Computed values

We ran DFT (r2SCAN) on Na2ZnIn3 (space group Cm) and found that its mass density is 4.98 g/cm3, its energy above the convex hull of competing phases is 39 meV per atom, its cohesive energy of the solid is 1.98 eV per atom and its density of states at the Fermi energy is 0.35 per eV per atom.

We ran DFT (r2SCAN) on As1 In1 Pd5 (space group P4/mmm, no. 123) and found that its E_form is -0.52 eV per atom.

We ran TASK on K4 O5 Te1 (space group I4, no. 79) and found that its calculated offset of the lowest direct gap above the band gap from the TASK meta-GGA is 0.04 eV.

We ran DFT (r2SCAN) on Ag1 Al1 Cd1 Te3 (space group I-42d, no. 122) and found that its mass density is 5.42 g/cm3, its energy above the convex hull of competing phases is 7 meV per atom and its cohesive energy of the solid is 2.86 eV per atom.

When Al1 Pd4 (space group P2_13, no. 198) is calculated with DFT (r2SCAN), the spin polarization of the current (negative for minority spin) is 0.00 %, the lowest Drude plasma frequency in any crystal direction is 3.50 eV, the maximum plasma frequency over all directions is 3.50 eV, the resistivity scaling figure of merit ρ0 × λ is 18.2 10⁻¹⁶ Ω m², the best-axis resistivity scaling figure of merit ρ0 × λ is 18.2 10⁻¹⁶ Ω m² and the ρλ along the worst axis is 18.2 10⁻¹⁶ Ω m².

We ran an optimally tuned hybrid (PBE-based, with a spin-orbit correction) on Hg1 Mg3 Se4 (space group P-43m, no. 215) and found that its calculated optimally tuned hybrid-functional separation between the lowest direct gap and the fundamental gap is 0.00 eV.

We ran DFT (r2SCAN) on Fe23C6 (space group Fm-3m) and found that its net spin moment is 1.96 μ_B/atom.

When Se4 Sn2 Zr1 (space group Pbam, no. 55) is calculated with DD-r²SCANH with spin-orbit coupling, the calculated Eg is 1.12 eV.

In the lab, As1 Be1 Na1 (P63/mmc) shows a volume of 18.85 Å³/atom (diffraction). We ran r²SCAN+rVV10 on As1 Be1 Na1 (space group P6_3/mmc, no. 194) and found that its average volume per atom is 18.4 A^3/atom.

When Hg1 Mg1 Se4 Zn2 (space group I-42m, no. 121) is calculated with AMSET without the carriers' screening of phonons (r²SCAN's bands fitted to HSE06's, with spin-orbit coupling), the relative contribution of polar optical phonons to electron scattering in the pure crystal at 900 K is 96 %, the thermoelectric power factor (PF) anisotropy ratio, best/worst axis, with electron doping optimised for the best axis (AMSET, T = 900 K) is 1.1, the maximum n-type power factor along the best axis at 900 K (AMSET) is 4.0 μW/(cm K²), the n-type electrical conductivity from AMSET at a carrier density of 10¹⁹ cm⁻³ and T = 900 K is 83 S/cm and the electron drift mobility μ computed using AMSET at a carrier density of 10¹⁹ cm⁻³ and 900 K is 52 cm²/(V s).

When Cd1 Mg4 Te5 (space group R3m, no. 160) is calculated with hybrid DFT (HSE06), the largest principal value of the lattice thermal conductivity tensor at 300 K (HSE06, phonon BTE) is 9.10 W m-1 K-1 and the κL enhancement of the isotopically pure crystal over natural abundance at 300 K in HSE06 is 3.6 %.

When Ba2PdGa (space group R3m) is calculated with r²SCAN, for the best-conducting or the mean polarisation (remark: above a zero of ε1 at 0.79 eV that is too damped to count), the energy of the first plasmon for the polarisation of highest conductivity or averaged over polarisations is 6.09 eV.

When K2 S3 Th1 (space group C2/m, no. 12) is calculated with r²SCAN's bands fitted to HSE06's (with spin-orbit coupling), the SOC-included HSE06 gap of the input bands is 3.92 eV.

We ran DFT (r2SCAN) on Hg2 Mg1 Te3 (space group Cc, no. 9) and found that its high-frequency dielectric constant ε∞ (r2SCAN) is 9.39.

We ran r²SCAN, for the best-conducting or the mean polarisation on TiTa2C3 (space group P-3m1) (remark: above a zero of ε1 at 2.07 eV that is too damped to count) and found that its energy of the first plasmon for the polarisation of highest conductivity or averaged over polarisations is 23.36 eV.

As measured, CuInSnS4 (alloy, Fd-3m) has a band gap of 1.52 eV (UV-vis-NIR spectroscopy). We ran an optimally tuned hybrid with spin-orbit coupling on spinel CuInSnS4 (space group Imma, no. 74) and found that its calculated Eg is 1.35 eV.